Calculated properties

AlSiCN (P3m1) by DFT-HSE06 -> volume 10.3 Å³ per atom
Sc₂TaNbO₈ (P2) by DFT-PBEsol -> volume 11.6 Å³ per atom
La2Ni3PtSi3Ge (P-4m2) by SevenNet-0 (machine-learned potential) -> volume 17.0 Å³ per atom
H2InPO5 (P-1) by DFT-PBEsol -> volume 10.4 Å³ per atom [experiment: volume = 10.28 Å³/atom (diffraction)]
In2Ga2SSe3 (Pm) by r2SCAN+D3(BJ) -> volume 26.2 Å³ per atom
tin sesquioxide (Sn₂O₃) (R3̄) by rev-vdW-DF2 -> volume 17.2 Å³ per atom
GeSi₂ (I4₁/amd) by MACE-MPA-0 (machine-learned potential) -> volume 21.2 Å³ per atom
SrPb₅Te₆ (P3̄1m) by DFT-r2SCAN -> volume 35.9 Å³ per atom
MgFePd₆ (P4/mmm) by DFT-PBEsol -> volume 14.4 Å³ per atom
Hf₂Ru (P4/mmm) by PET-MAD-S 1.6 (machine-learned potential) -> volume 18.7 Å³ per atom
corundum-type V2O3 (R-3c) by DFT-PBEsol (remark: doubtful) -> volume 9.4 Å³ per atom [experiment: volume = 9.91 Å³/atom (diffraction)]
NbMo₅W (Pm) by DFT-r2SCAN -> volume 16.0 Å³ per atom
Ti5Ru (P63/mmc) by DFT-PBEsol -> volume 16.2 Å³ per atom
Cd₄ZnS₄Te (Imm2) by r2SCAN+rVV10 -> volume 25.5 Å³ per atom
Hg3Zn2S5 (Cm) by DFT-r2SCAN -> volume 23.2 Å³ per atom
In₃NAsSb (Cm) by DFT-r2SCAN -> volume 25.8 Å³ per atom
La₂NiN₂ (Fmmm) by DFT-PBEsol -> volume 16.5 Å³ per atom
Lu₂SiCl₂ (C2/m) by rev-vdW-DF2 -> volume 24.3 Å³ per atom
BaAu3Tl3 (Pmmn) by r2SCAN+D3(BJ)-ATM -> volume 26.0 Å³ per atom
Sr₃Pd₃GaSn₂ (Amm2) by DFT-HSE06 -> volume 24.0 Å³ per atom
MgScZr (P4/nmm) by PET-OMat-S (machine-learned potential) -> volume 23.3 Å³ per atom
VHg₂Ga (P4/mmm) by PET-OMat-S (machine-learned potential) -> volume 18.5 Å³ per atom
Hf₂Zr₁₀AlGaSb₄ (Imm2) by r2SCAN+D3(BJ)-ATM -> volume 21.8 Å³ per atom
Na₂NiO₃ (C2/m) by MACE-MPA-0+D3(BJ) (machine-learned potential) -> volume 10.2 Å³ per atom
Ba₂AuCu (R3m) by DFT (LDA) -> volume 33.9 Å³ per atom
V2RhPt3 (Pmm2) by DFT-PBEsol -> volume 14.0 Å³ per atom
Cd₄BeSTe₄ (Cm) by DFT-HSE06 -> volume 30.6 Å³ per atom
HfTi₂Sb (Cmcm) by DFT-PBEsol -> volume 19.0 Å³ per atom
Sc₂Rh₆B (Fm3̄m) by MACE-MPA-0 (machine-learned potential) -> volume 14.4 Å³ per atom
Ba₃CaSr₄Cd₈ (R3m) by DFT-HSE06 -> volume 41.5 Å³ per atom
Co3PtNi2 (C2/m) by DFT-r2SCAN -> volume 11.6 Å³ per atom
Zn₂Hg₃Se₂Te₃ (Cm) by Stillinger-Weber (force field) -> volume 29.1 Å³ per atom